Simulation summary

SiO2 (I-43m) by DFT-r2SCAN → bulk modulus 20 GPa; vs experimental value: SiO2 (rutile type, P42/mnm): bulk modulus 306 GPa (single crystal, Brillouin scattering)
orthorhombic Mo₃Ni₂₀B₆ (molybdenum nickel boride) (No. 44) by DFT-r2SCAN → net magnetic moment 0.0 μB/atom